Experiment gives SrTiO3 (cubic perovskite, Pm-3m) a highest zone-centre phonon of 546.1 cm⁻¹ (single crystal, 300 K, FTIR reflectivity). DFT-PBE gives SrTiO3 (P4mm) (remark: without LO-TO splitting) a highest optical phonon frequency at Γ of 543 cm⁻¹.
DFT-PBE gives a 2D form of MoS2 (under an in-plane biaxial strain of -2%) a vacuum work function of 5.65 eV.
SevenNet-0 (machine-learned potential) gives Sr3HfZr2O9 (P4/mmm) a lowest zone-center optical phonon frequency (negative if imaginary) of -68.41 cm⁻¹.
DFT-PBEsol predicts that Sr2TiHfO6 (I4/m) (remark: doubtful) has a harmonic mean of the directional hole effective masses of 1.825 m_e.
PET-MAD-S 1.6+D3(BJ) (machine-learned potential) gives ordered Mg0.5Zn0.5Cl2 (P-4m2) (uniaxial strain ε = -1% along [110]) an energy difference ΔE with respect to the unstrained lattice of 0.103 meV per atom and a uniaxial normal stress (compression negative) of -0.120 GPa.
DFT-PBE predicts that ordered SnGe0.5Si1.5N4 (Pm) (uniaxial strain ε = -1.2% along [001]) (remark: doubtful) has a harmonic mean of the directional hole effective masses of 1.674 m_e.
PET-OMAD-S (machine-learned potential) predicts that Y2Sc2InN5 (R3m) has a Hill shear modulus of 111.5 GPa, a VRH Young's modulus of 276.8 GPa, a second-order elastic constant C11 of 340.9 GPa, a second-order elastic constant C12 of 104.1 GPa, a second-order elastic constant C13 of 92.65 GPa and a second-order elastic constant C33 of 342.7 GPa.
MACE-MPA-0 (machine-learned potential) gives Au4Ag5Sn3 (P3m1) a lowest zone-center optical phonon frequency (negative if imaginary) of 12.04 cm⁻¹.
Stillinger-Weber (force field) predicts that ordered Hg0.5Cd0.5S0.75Se0.25 (P3m1) (under biaxial strain of -1% in the (11-20) plane) has an atomic volume of 25.4 Å^3/atom.
DFT-PBE gives VMoP2 (P-6m2) an atomic volume of 14.3 Å^3/atom.
optB88-vdW gives Ba2GaSbO6 (P4/mmm) (remark: doubtful) an electronic DOS in a window of about ±0.2 eV centered on the Fermi energy of 0.028 states/eV per atom.
In experiments on Ba0.5Sr0.5TiO3 (alloy, Pm-3m), the optical gap is 3.05 eV (film, spin-coated at 5500 rpm on Si(100), annealed 850 C, reflectance Tauc plot). DFT-PBE predicts that ordered Ba0.5Sr0.5TiO3 (P4/mmm) (uniaxial ε_[001] = +1.6%, ε⊥ = 0) has a calculated energy band gap of 1.73 eV.
DFT (LDA) predicts that Hf2Ni (I4/mcm) has an electronic DOS in a window of about ±0.2 eV centered on the Fermi energy of 0.972 states/eV per atom.
PBEsol+D3 predicts that a 2D form of GaSe has an electron affinity (EA) of 3.54 eV.
r2SCAN+rVV10 gives Nb2ZrMoO8 (Pmm2) (uniaxial strain ε = +1.5% along [010]) a total magnetic moment per atom of 0.00 μB/atom.
DFT-PBE gives Li2AgSb (Cmcm) (under biaxial strain of +2.4% in the (001) plane) a lowest zone-center optical phonon frequency (negative if imaginary) of 18.13 cm⁻¹.
When HfS2 (C6) is measured, the band gap is 1.96 eV (indirect). DFT-HSE06 gives HfS2 (Pa-3) a calculated energy band gap of 1.19 eV.
DFT-PBE gives ordered BeZnS1.5Se0.5 (P3m1) (remark: without LO-TO splitting) a highest optical phonon frequency at Γ of 590 cm⁻¹.
PET-OMAD-S (machine-learned potential) gives PdPtGeSi (Pm) (+2% biaxial strain in the (001) plane, other dimensions held) an energy difference ΔE with respect to the unstrained lattice of 13.03 meV per atom and a half-trace of the in-plane stress tensor (compression negative) of 6.449 GPa.
RPBE gives In (P6/mmm) an electronic DOS in a window of about ±0.2 eV centered on the Fermi energy of 0.513 states/eV per atom.
PET-OMAD-S (machine-learned potential) predicts that Li2NbBiSe6 (R-3) has an E_f of -0.51 eV per atom.
DFT-PBEsol gives Ti2CH (R-3m) (on the lattice of Hf2CH) an electronic DOS in a window of about ±0.2 eV centered on the Fermi energy of 0.614 states/eV per atom and a Fermi-surface average of vF of 3.034 10⁵ m/s.
HSE03 gives ordered NbAs0.25P0.75 (P1) (remark: doubtful: the step to a band edge, which was taken from another method's bands, may not hold here) a calculated energy band gap of 0.00 eV.
DFT-r2SCAN predicts that ordered Zr1.5Ti1.5C2 (P3m1) (remark: doubtful) has an electronic DOS in a window of about ±0.2 eV centered on the Fermi energy of 0.237 states/eV per atom.
DFT-r2SCAN predicts that NbZrCN (P4/mmm) (uniaxial strain ε = -0.5% along [100]) has a N(EF) of 0.341 states/eV per atom and a Fermi-surface average of vF of 8.155 10⁵ m/s.
CHGNet 0.3.0 (machine-learned potential) predicts that MgZn5Se6 (P3m1) (under biaxial strain of +0.8% in the (10-10) plane) has an energy difference ΔE with respect to the unstrained lattice of 0.520 meV per atom and a half-trace of the in-plane stress tensor (compression negative) of 0.427 GPa.
rev-vdW-DF2 predicts that SnMoSe4 (P-6m2) (under biaxial strain of -2% in the (0001) plane) has an atomic volume of 22.5 Å^3/atom.
DFT-PBE predicts that Hf5ZrN6 (C2/m) (under biaxial strain of -1% in the (001) plane) has a calculated energy band gap of 0.00 eV.
PET-MAD-S 1.6 (machine-learned potential) gives HfW2MoN4 (P3m1) an atomic volume of 10.4 Å^3/atom.
SevenNet-l3i5 (machine-learned potential) gives BaHfO2S (P4/mmm) an atomic volume of 18.4 Å^3/atom.
LDA (VWN) gives BaBiS2F (P4/nmm) a harmonic mean of the directional hole effective masses of 0.906 m_e.
GW (G0W0 from PBE) gives KMgP (P4/nmm) a calculated lowest direct bandgap of 2.773 eV.